Simulation summary

HSE06+D3(BJ) run on titanium diselenide in P63mc, #186, under biaxial strain of -1.6% in the (0001) plane finished: volume = 20.1 Å³/atom [expt.: unstrained TiSe2 (P-3m1): volume 21.60 Å³/atom (diffraction)]
AM05 run on LaInSc2Te2 in P4mm, #99 finished: volume = 26.7 Å³/atom